First-principles data

## Al2CS (No. 160)
SevenNet-l3i5+D3(BJ) (machine-learned potential) results
shear modulus (VRH average): 52.78 GPa
VRH-averaged elastic modulus E: 136.9 GPa
elastic tensor component C11: 237.7 GPa
elastic tensor component C12: 102.6 GPa
elastic tensor component C13: 42.89 GPa
elastic tensor component C33: 183.3 GPa

## B1 lead telluride
optB88-vdW results
shear modulus (VRH average): 24.29 GPa
VRH-averaged elastic modulus E: 61.02 GPa
elastic tensor component C11: 114.5 GPa
elastic tensor component C12: 5.20 GPa
elastic tensor component C44: 13.12 GPa
measured: shear modulus = 23.1 GPa, Young's modulus = 54.1 GPa (300 K, ultrasonic pulse-echo), C11 = 107.95 GPa (single crystal, 303.2 K), C12 = 7 GPa (single crystal, 300 K), C44 = 13.43 GPa (rock salt, 300 K)

## In4SbAs3 (P-43m)
LDA results
shear modulus (VRH average): 25.24 GPa
VRH-averaged elastic modulus E: 65.81 GPa
elastic tensor component C11: 78.27 GPa
elastic tensor component C12: 44.81 GPa
elastic tensor component C44: 33.24 GPa
Poisson's ratio from the Hill-averaged bulk and shear moduli: 0.304

## As3InS3Se3 (No. 160)
PET-OMAD-S+D3(BJ) (machine-learned potential) results
shear modulus (VRH average): 26.68 GPa
VRH-averaged elastic modulus E: 68.19 GPa
elastic tensor component C11: 104.5 GPa
elastic tensor component C12: 41.04 GPa
elastic tensor component C13: 31.55 GPa
elastic tensor component C33: 61.88 GPa

## B2 IrAl
PBE results
shear modulus (VRH average): 88.96 GPa
VRH-averaged elastic modulus E: 236.4 GPa
elastic tensor component C11: 299.7 GPa
elastic tensor component C12: 194.9 GPa
elastic tensor component C44: 126.8 GPa

## Fe2CoPt2Ni3 (No. 25)
EAM (force field) results
shear modulus (VRH average): 52.79 GPa
VRH-averaged elastic modulus E: 144.3 GPa

## SiGe (Imm2)
r2SCAN results
shear modulus (VRH average): 63.45 GPa
VRH-averaged elastic modulus E: 152.5 GPa
Poisson's ratio from the Hill-averaged bulk and shear moduli: 0.202
Vickers hardness HV from an empirical formula: 9.581 GPa
longitudinal acoustic velocity (polycrystalline average): 6.580 km/s

## Ge2N2O (No. 36), lattice fixed to that of Ti2N2O
PBEsol results
shear modulus (VRH average): 63.23 GPa
VRH-averaged elastic modulus E: 150.8 GPa
Poisson's ratio from the Hill-averaged bulk and shear moduli: 0.193
longitudinal acoustic velocity (polycrystalline average): 6.548 km/s
polycrystalline transverse sound velocity: 4.041 km/s